Computed values

| Formula | Space group | Case | Functional | Remark | Result | measured |
|---|---|---|---|---|---|---|
| BiSr2SbO6 | R-3, no. 148 | P = 8 GPa | r²SCAN+SOC | - | calculated direct band gap 3.302 eV | - |
| fergusonite LaNbO4 | C2/c | +1.6% uniaxial strain along [001] | GGA-PBEsol | - | minimum optical phonon frequency ω_min at the Γ point (imaginary modes negative) 105.0 cm^-1; direction-averaged optical dielectric constant 4.887; isotropically averaged refractive index n(λ → ∞) 2.211 | unstrained LaNbO4 (fergusonite, C2/c): refractive index = 2.187 (single crystal, greatest principal value) |
| CuBa2LiP2 | P-6m2, no. 187 | - | GGA-PBEsol | - | arithmetic mean of the Voigt and Reuss shear moduli 35.49 GPa; aggregate Young's modulus Y (VRH) 87.16 GPa; elastic stiffness constant C11 104.1 GPa; elastic stiffness constant C12 28.06 GPa; elastic stiffness constant C13 31.85 GPa | - |
| In2CaSe4 | I422, no. 97 | - | LDA | - | minimum optical phonon frequency ω_min at the Γ point (imaginary modes negative) 45.54 cm^-1 | - |
| ReB2-type RuB2 | P6_3/mmc, no. 194 | - | OFR2 | - | average volume per atom 8.9 Å3/atom | RuB2 (Pmmn): volume = 8.97 Å³/atom (diffraction) |
| Al5RhW4 | P4/m, no. 83 | - | GGA-PBEsol | without LO-TO splitting | highest phonon wavenumber at q = 0 (without LO–TO splitting) 397 cm^-1 | - |
| TlTa3 | P4/mmm, no. 123 | P = 4.5 GPa | HISS | - | average volume per atom 18.3 Å3/atom | - |
| SnAuAgIn | P42/mmc | - | r²SCAN | - | electronic DOS in a window of about ±0.2 eV centered on the Fermi energy 0.380 states/eV per atom | - |
| HgZn3Te4 | P-43m | - | HSE | - | calculated direct band gap 1.492 eV | - |
| cubic perovskite FeSrO3 | Pm-3m, no. 221 | under uniaxial strain of +4.5% in the [001] direction | HISS | - | electronic DOS in a window of about ±0.2 eV centered on the Fermi energy 0.077 states/eV per atom; spin polarisation in the vicinity of the Fermi level 100 %; maximum site-projected spin moment 3.747 μB; elastic strain energy 14.39 meV/atom; uniaxial tensile stress (negative in compression) 8.683 GPa | unstrained FeSrO3 (cubic perovskite, Pm-3m): ordered moment = 2.7 μB (for Fe, spiral order, near-stoichiometric oxygen) |
| CsNa2As | Fm-3m | - | SCAN | - | formation energy from the elements -0.38 eV/atom | - |
| BaCaPd | P21/m | - | r²SCAN | - | average volume per atom 37.7 Å3/atom | - |
| Ca3SeSiC2 | Cmmm | - | SevenNet-l3i5 (machine-learned potential) | - | Γ-point frequency of the computational cell's topmost phonon branch 1085 cm^-1 | - |
| Cs3F2Br | P-3m1 | - | LDA | doubtful: it includes the strain energy of another functional's geometry | formation energy from the elements -2.52 eV/atom | - |
| POF | Pna2_1, no. 33 | - | rVV10 | without LO-TO splitting | highest phonon wavenumber at q = 0 (without LO–TO splitting) 856 cm^-1 | - |
| MoHfN2 | P-6m2, no. 187 | - | BEEF-vdW | - | electronic DOS in a window of about ±0.4 eV centered on the Fermi energy 0.462 states/eV per atom | - |
| Cu2BeCl4 | I-42m, no. 121 | - | r²SCAN | - | unit cell dimension a 5.375 angstrom; lattice parameter c 9.719 angstrom; density 3.287 g/cm3; avg. NN distance rNN 2.114 angstrom; average distance from Cl to its 3 nearest neighbors 2.222 angstrom | - |
| Al3In2P4Sb | R3m, no. 160 | biaxially strained by +2% in the (11-20) plane, cell otherwise fixed | HSE | - | minimum optical phonon frequency ω_min at the Γ point (imaginary modes negative) 45.14 cm^-1 | - |
| TiCu4Te4 | I-42m, no. 121 | P = 8 GPa | TPSS | - | calculated direct band gap 1.221 eV | - |
| ordered Hf0.25Zr0.75C | Pm-3m, no. 221 | fixed HfNb3C4 cell | GGA-PBEsol | - | electronic DOS in a window of about ±0.2 eV centered on the Fermi energy 0.137 states/eV per atom | - |
| InTlCaCl4 | Cm, no. 8 | - | r²SCAN | - | hole effective mass (harmonic mean over directions) 2.302 mₑ; Γ-point frequency of the computational cell's topmost phonon branch 243.6 cm^-1 | - |
| Al2NP | P-4m2, no. 115 | - | vdW-DF3-opt2 | - | minimum optical phonon frequency ω_min at the Γ point (imaginary modes negative) 114.0 cm^-1 | - |
| ordered MgS0.2Se0.8 | Immm, no. 71 | - | r²SCAN | - | hole effective mass (harmonic mean over directions) 0.600 mₑ | - |
| TlLiCs2Cl6 | Fm-3m, no. 225 | - | HISS | - | calculated direct band gap 3.421 eV | - |
| Al2TeSeAt2 | P-1, no. 2 | - | HSE06+D3(BJ) | - | hole effective mass (harmonic mean over directions) 0.499 mₑ; formation energy referenced to the C2/m phases of AlSeAt and AlTeAt 3.866 meV/atom | - |
| FeNbP | F-43m, no. 216 | - | GGA-PBEsol | - | average volume per atom 13.9 Å3/atom | - |
| ZnTiZr2 | P4/mmm, no. 123 | - | GGA-PBEsol | - | electronic DOS in a window of about ±0.2 eV centered on the Fermi energy 1.032 states/eV per atom; average Fermi velocity 2.707 10⁵ m/s; arithmetic mean of the Voigt and Reuss shear moduli 39.75 GPa; aggregate Young's modulus Y (VRH) 106.2 GPa; elastic stiffness constant C11 149.6 GPa; elastic stiffness constant C12 74.00 GPa | - |
| Y2ZnAlC | P4/mmm | - | HSE | without LO-TO splitting | highest phonon wavenumber at q = 0 (without LO–TO splitting) 824 cm^-1 | - |
| IrCuK2H6 | P-3m1, no. 164 | - | PBEsol0+SOC | - | calculated direct band gap 3.934 eV | - |
| ZnLi4N2 | R-3m, no. 166 | - | B1WC | - | calculated energy gap 2.12 eV | - |
| H5NI2 | Imm2 | - | r²SCAN+D3(BJ) | - | minimum optical phonon frequency ω_min at the Γ point (imaginary modes negative) 52.81 cm^-1 | - |
| Sn3Ti2S4Se6 | P3m1, no. 156 | - | BEEF-vdW | - | formation energy from the elements -0.66 eV/atom | - |